First-principles data

Crystal  Space group  System  Theory  Remark  Top optical phonon [cm-1]  expt.
high quartz (silicon(IV) oxide)  -  -  GGA-PBEsol  without LO-TO splitting  1179  SiO2 (P42/mnm): highest zone-centre phonon = 966.2 cm⁻¹ (Raman)
monoclinic AlInN₂  Cm, #8  biaxially strained by +1.5% in the (001) plane, cell otherwise fixed  GGA-PBEsol  without LO-TO splitting  674  -
rock-salt strontium monotelluride  Fm3̄m, #225  ε_biax = +0.8% in the (001) plane  r²SCAN  without LO-TO splitting  120  -
α-Ti  P63/mmc  -  r²SCAN  without LO-TO splitting  169  -
WSeTe  -  sheet  SevenNet-l3i5 (machine-learned potential)  doubtful: it relaxed to a cell whose proportions differ from the given one's by over 8%; without LO-TO splitting  279  -
trigonal AuNiPdSn  P3m1, #156  -  PET-OMat-S (machine-learned potential)  without LO-TO splitting  240  -
orthorhombic GeBi₂Se₂Te₂  Imm2, #44  -  PET-OMat-S (machine-learned potential)  without LO-TO splitting  184  -
Al3NPAs  P3m1  +1% biaxial strain in the (0001) plane  r²SCAN  without LO-TO splitting  694  -
trigonal Tl₂As₂HfS₆  P3̄, #147  -  GGA-PBE  without LO-TO splitting  361  -
hexagonal Al₂NP  P6̄m2, #187  -  rev-vdW-DF2  without LO-TO splitting  711  -
tetragonal GaAlP₂  P4̄m2, #115  ε_biax = +0.5% in the (001) plane  GGA-PBE  without LO-TO splitting  438  -
tetragonal TlNa₂AgO₂  I4mm, #107  -  MACE-MPA-0+D3(BJ) (machine-learned potential)  without LO-TO splitting  496  -